## layered hexagonal AlN, (101̄0) surface, 14.3 Å film
HSE06@PBE results
calculated minimum direct energy gap: 2.850 eV
measured: AlN (F-43m): smallest direct gap 5.93 eV (film, spectroscopic ellipsometry)